Formula	Symmetry	Case	lab value	Theory	Remark	Highest phonon wavenumber at q = 0 (without LO–TO splitting) [1/cm]
Cu2CdSiS2Te2	C2	under uniaxial strain of +2% in the [001] direction, other dimensions fixed	-	HSE06	without LO-TO splitting	474
Fe2Pd3Cu	P4/mmm	-	-	SevenNet-l3i5 (machine-learned potential)	without LO-TO splitting	361
HgTe	F-43m	(001) plane strained biaxially by -1.5%	HgTe (zinc blende, F-43m): highest zone-centre phonon 116 cm⁻¹ (film, 1.5 K, resonant Raman scattering)	LDA	without LO-TO splitting	122
tetragonal SiS2	I-42d	-0.8% biaxial strain in the (001) plane	unstrained SiS2 (bulk chain structure of edge-sharing tetrahedra, Ibam): highest zone-centre phonon 630 cm⁻¹ (Raman)	r²SCAN	without LO-TO splitting	546
MgTi2Rh	P4mm	under 6 GPa	-	CHGNet 0.3.0 (machine-learned potential)	doubtful: it relaxed to a cell whose proportions differ from the given one's by over 8%; without LO-TO splitting	257
Ge3P2As	C2/m	-	-	PBEsol	without LO-TO splitting	349
AgTi5	P-6m2	-	-	PBEsol	without LO-TO splitting	257
MgIn2HfO6	R3	uniaxial strain ε = -4.5% along [11-20]	-	r²SCAN	without LO-TO splitting	685